Simulation summary

- Na₄Ag₂PSb (space group No. 38): r²SCAN lattice parameter a 5.643 Å, unit cell dimension b 8.954 Å, lattice parameter c 7.567 Å
- (11-20) TiNbAlN surface (space group No. 187), 7.5 Å slab: SevenNet-l3i5 (machine-learned potential) surface formation energy 1.73 J m⁻²
- Li₂H₆S₃O (space group No. 8): r2SCAN+D3(BJ) (remark: doubtful: the cell and its end members may not have kept one structure) LiH₃O₂–LiH₃S₂ mixing energy (C2/m endmembers as reference) 57.62 meV atom⁻¹
- TaPt (space group P4/mmm): GGA-PBEsol second-order elastic constant C13 192.0 GPa, second-order elastic constant C33 463.8 GPa, second-order elastic constant C44 169.7 GPa, Poisson's ratio (Hill) 0.294, longitudinal wave speed cL in a polycrystal 4.760 km s⁻¹, S-wave velocity of the polycrystalline material 2.571 km s⁻¹
- pyroxene CaZnGe₂O₆: r2SCAN+SOC atomic volume 11.9 A^3/atom; vs experimental value: volume 12.01 Å³/atom (298 K, diffraction)
- WAl, (001)-oriented film, t_film ≈ 12 Å, surface ∥ parent {100}_cubic, outermost Al → Si: optB86b-vdW work function Φ 4.47 eV
- (100) LaGaAl₃ surface (space group No. 107), 10.6 Å slab: PET-OMAD-S (machine-learned potential) surface formation energy 0.79 J m⁻²
- Zr3Mn3Ge2Si (space group P-62m): GGA-PBEsol E_f -0.68 eV atom⁻¹
- TiTa₂NbC₄ (space group No. 123), neutral Ti on the Ta site, simulation box of 32 atoms: GGA-PBEsol DOS near EF (about ±0.4 eV) 0.314 states/eV per atom
- (001) Sc₂SiSe surface (space group No. 63), 7.4 Å slab: mBEEF work function Φ 3.55 eV
- KLiCd3O4 (space group Cm), N substituting for O (site 1 of 4), 1 in 12: r²SCAN total spin moment ms of the cell 1 Bohr magnetons, largest on-site spin moment 0.752 Bohr magnetons
- (001) IrPd₈ surface (space group No. 139), 3.9 Å slab: r²SCAN calculated bandgap 0.00 eV
- zirconium monotelluride (space group No. 187): LDA DOS near EF (about ±0.4 eV) 0.309 states/eV per atom
- CaZn3Ge2 (space group C2/m): r²SCAN E_f -0.26 eV atom⁻¹
- SbSeCl (space group No. 166), two-dimensional crystal, layer count 2: HSE12+SOC calculated min. direct gap 2.271 eV, reciprocal of the direction-averaged inverse hole effective mass 0.967 m₀
- niobium diarsenide (space group No. 12), W incorporated on the Nb sublattice, substituted fraction x = 1/16: r²SCAN lattice parameter a 9.347 Å, unit cell dimension b 3.423 Å, lattice parameter c 7.820 Å, average of the 11 shortest interatomic distances from the doping site 2.838 Å, volume change per atom -0.428 %
- In₄AsSb₃ (space group No. 6), neutral Sb vacancy defect (site 3 of 3), simulation box of 32 atoms: HSE06 calculated largest spacing between adjacent energy levels near the Fermi level 0.383 eV, calculated ε(lowest unoccupied) − ε(highest occupied) 0.000 eV
- YScB₄ (space group No. 191): vdW-DF3-opt2 DOS near EF (about ±0.4 eV) 0.317 states/eV per atom
- (100) NbSn₂ surface (space group No. 139), 3.6 Å slab: HSE06 (remark: doubtful: it includes the strain energy of another functional's geometry) surface formation energy 1.37 J m⁻²
- SnGe₅Si₂ (space group No. 6), neutral Si vacancy defect (site 2 of 2), 32-site supercell, all Δμ = 0 relative to the elemental phases: LDA (remark: doubtful: it includes the strain energy of another functional's geometry) ΔEf 1.60 eV
- ZrTi₂Nb₂N₅ (space group No. 107): GGA-PBEsol DOS near EF (about ±0.4 eV) 0.397 states/eV per atom
- AgAuP2O4 (space group Pm): rev-vdW-DF2 E_f -1.17 eV atom⁻¹
- (100) CoPt₂ surface (space group No. 139), 4.0 Å slab: r²SCAN surface formation energy 2.17 J m⁻²
- (001) InGaS₂ surface (space group No. 15), 11.9 Å slab: MGGAC E_vac − E_VBM 5.20 eV
- In3Ga3P2Sb4 (space group Cm), Al substituting for In (site 3 of 3), 1 in 9: r2SCAN+SOC DOS near EF (about ±0.4 eV) 0.074 states/eV per atom
- Pd₂AuZn (space group No. 123): SevenNet-l3i5 (machine-learned potential) atomic volume 15.7 A^3/atom
- Sn3Si5 (space group I-42m), neutral Si vacancy (next to 4 Si), 40-atom cell: r²SCAN mean radial displacement of the defect's first coordination shell (positive outward) -0.442 Å, largest displacement of a host atom 0.494 Å
- (110) NbMnCoGa surface (space group No. 216), 4.2 Å slab: HSE06 (remark: doubtful) E_vac − E_VBM 4.56 eV
- (10-10) Mg₂NiSi surface (space group No. 194), 3.5 Å slab: GGA-PBEsol DOS near EF (about ±0.4 eV) 0.445 states/eV per atom
- Bi₂Sb₄Se₄Te₅ (space group No. 8), two-dimensional crystal, layer count 2: HISS calculated min. direct gap 0.609 eV
- calcite-type TiBO3 (space group R-3c), Mn substituting for Ti, 1 in 8: r²SCAN (remark: doubtful: the run may have ended in a false, metastable or unconverged electronic or spin state) near-EF spin polarization 99.91 %
- Co₆CuAu₁₁In₁₂ (space group No. 157): HISS (remark: doubtful: the run may have ended in a false, metastable or unconverged electronic or spin state) near-EF spin polarization -11.28 %